| formula | symmetry | case | experiment | method | remark | result |
|---|---|---|---|---|---|---|
| Al1 N1 | - | free-standing 2D crystal, in-plane strain: -1.6%, biaxial | - | DFT (PBE) | - | lowest zone-center optical phonon frequency (negative if imaginary) 392.6 cm⁻¹ |
| LaCr2BO6 | R32 | - | - | MACE-MPA-0 (machine-learned potential) | not the ground state | bulk modulus B 150 GPa |
| C6 Nb1 Si5 | P3m1, trigonal | - | - | DFT (PBE) | doubtful: it includes the strain energy of another functional's geometry | ΔH$_{f}$ -0.12 eV atom⁻¹ |
| Hg1 S1 Te1 Zn1 | R3m, rhombohedral | - | - | PET-OMAD-S (machine-learned potential) | - | c$_{44}$ 14.64 GPa; isotropic Poisson ratio (VRH) 0.341; speed of sound (longitudinal, polycrystalline) 3.414 km s⁻¹; v$_{t}$ (polycrystal) 1.676 km s⁻¹; Θ$_{D}$ (elastic) 187.9 K |
| As3 Nb8 P5 | Cm, monoclinic | biaxially strained by +2% in the (001) plane | - | DFT (PBEsol) | doubtful: the average over energy may be far from the value at the Fermi level itself, and can even change the other way | D(E) averaged from about 0.4 eV below to about 0.4 eV above E$_{F}$ 0.286 states/eV per atom |
| Cr3TaCN3 | P3m1 | -0.8% uniaxial strain along [0001] | - | DFT (PBEsol) | - | D(E) averaged from about 0.2 eV below to about 0.2 eV above E$_{F}$ 0.415 states/eV per atom; energy difference ΔE with respect to the unstrained lattice 1.278 meV atom⁻¹; uniaxial stress (tension positive) -5.909 GPa |
| Cd1 Pb1 Se1 Te1 | R3m, rhombohedral | -1.5% [11$\bar{2}$0] uniaxial strain | - | DFT (r2SCAN) | - | average volume per atom 28.5 Å³ per atom |
| Hf1 O4 Zr1 | P$\bar{4}$m2, tetragonal | biaxially strained by +1.6% in the (110) plane | - | DFT (PBE) | - | theoretical E$_{g}$^dir 4.266 eV |
| BiVS4 | P-6m2 | +1.2% uniaxial strain along [1-100] | - | PBE+D3(BJ) | - | lattice constant a 3.443 Å; c-axis length 11.78 Å; crystal density 5.364 g cm⁻³; average nearest-neighbor distance 2.567 Å; minimum first-shell distance around S 2.421 Å; maximum first-shell bond length around sulfur 2.717 Å |
| NaBaNbBiO6 | F-43m | - | - | DFT (r2SCAN) | - | lattice constant a 8.370 Å; crystal density 6.322 g cm⁻³; average nearest-neighbor distance 2.199 Å; minimum first-shell distance around Ba 2.961 Å; maximum first-shell bond length around barium 2.961 Å |
| Ge1 Si1 | P6$_{3}$/mmc, hexagonal | - | Si0.5Ge0.5 (diamond-type random alloy, Fd-3m): highest zone-centre phonon = 490 cm⁻¹ (film, 300 K, Raman scattering) | GFN1-xTB (tight binding) | without LO-TO splitting | highest Γ-point phonon frequency 390 cm⁻¹ |
| Cd1 O4 Sc2 | Fd$\bar{3}$m, cubic | - | - | SevenNet-0+D3(BJ) (machine-learned potential) | - | lowest zone-center optical phonon frequency (negative if imaginary) 117.1 cm⁻¹ |
| C1 Hf4 N3 | Pmmm, orthorhombic | - | - | MACE-MPA-0 (machine-learned potential) | - | average volume per atom 11.8 Å³ per atom |
| Mo1 P4 Ta2 W1 | Pmm2, orthorhombic | - | - | WC | - | D(E) averaged from about 0.2 eV below to about 0.2 eV above E$_{F}$ 0.446 states/eV per atom |
| N1 Na1 O3 | R32, rhombohedral | strained +6.75% in shear between [1$\bar{1}$00] and [0001] | unstrained N1 Na1 O3 (nitratine, R-3c): refractive index = 1.5 (at 589 nm, mean refractive index) | DFT (PBE) | - | lowest zone-center optical phonon frequency (negative if imaginary) 44.29 cm⁻¹; direction-averaged optical dielectric constant 2.200; long-wavelength index of refraction (isotropic average) 1.483 |
| Hf1 Nb2 O9 Pb3 | Cmmm, orthorhombic | - | - | DFT (PBE) | - | average volume per atom 14.0 Å³ per atom |
| CdMgS2 | P3m1 | - | - | DFT (PBEsol) | without LO-TO splitting | highest Γ-point phonon frequency 328 cm⁻¹ |
| Ge3 N8 Si3 | Pm, monoclinic | uniaxial [010] strain of -2.25%, laterally clamped | - | DFT (PBEsol) | - | electron effective mass m* 0.40 m_0 |
| C5 Si4 Sn1 | R3m, rhombohedral | +1.6% [0001] uniaxial strain | - | GFN1-xTB (tight binding) | - | electron effective mass m* 0.63 m_0 |
| Hf2 Nb1 O9 Sr3 | P4/mmm, tetragonal | - | - | SevenNet-0 (machine-learned potential) | - | ΔH$_{f}$ -3.18 eV atom⁻¹ |
| Ga2 Nb1 O8 Sb1 | Cm, monoclinic | in the unit cell of Al$_{2}$NbSbO$_{8}$ | - | PBE0 | - | theoretical E$_{g}$^dir 5.931 eV |
| Br1 Ga1 Mn1 Se2 | P2/m, monoclinic | - | - | MS2 | not the ground state | theoretical band gap 0.00 eV |
| TaNb2CN2 | C2 | - | - | DFT (PBE) | - | D(E) averaged from about 0.2 eV below to about 0.2 eV above E$_{F}$ 0.425 states/eV per atom |
| Al1 As2 B3 N2 | Pmm2, orthorhombic | - | - | rVV10 | - | average volume per atom 14.5 Å³ per atom |
| Cl1 Fe1 O1 | P2/c, monoclinic | uniaxial [100] strain of -1.5%, laterally clamped | - | HSE03 | doubtful: it includes the strain energy of another functional's geometry | energy difference ΔE with respect to the unstrained lattice -0.221 meV atom⁻¹ |
| Al1 Co1 O5 Sr2 | Ima2, orthorhombic | - | - | DFT (r2SCAN) | - | magnetic moment 0.00 Bohr magnetons per atom |
| Ca1 Pt5 | P6/mmm, hexagonal | biaxially strained by -2% in the (11$\bar{2}$0) plane | - | DFT (PBEsol) | - | strain perpendicular to the (11$\bar{2}$0) plane 2.155 % |
| B2 Mn1 | P6/mmm, hexagonal | biaxially strained by -2.4% in the (11$\bar{2}$0) plane | unstrained B2 Mn1 (P6/mmm): ordered moment = 2.6 μB (powder, for Mn, neutron diffraction) | AM05 | not the ground state | D(E) averaged from about 0.2 eV below to about 0.2 eV above E$_{F}$ 0.331 states/eV per atom; average electron speed at the Fermi level 4.763 10⁵ m/s; spin polarization near the Fermi level -4.45 %; maximum local spin moment 1.617 μB |
| MoSSe | Cm | -3.6% biaxial strain in the (100) plane | - | GFN1-xTB (tight binding) | - | hole effective mass m$_{h}$* harmonically averaged over directions 1.161 m_0 |
| BaCaSb4 | Pm | +1.6% biaxial strain in the (001) plane | - | DFT (PBEsol) | - | energy difference ΔE with respect to the unstrained lattice 2.825 meV atom⁻¹; average in-plane normal stress (+ tensile, − compressive) 0.907 GPa |
| Nb4AsP3 | Cc | Cc order with 38% unlike pairs | - | DFT (PBE) | - | configurational energy (C2 ordering taken as zero) -5.342 meV atom⁻¹ |
| Er1 Se2 Tl1 | R$\bar{3}$m, rhombohedral | - | - | PET-OMat-S (machine-learned potential) | - | lowest zone-center optical phonon frequency (negative if imaginary) 37.64 cm⁻¹ |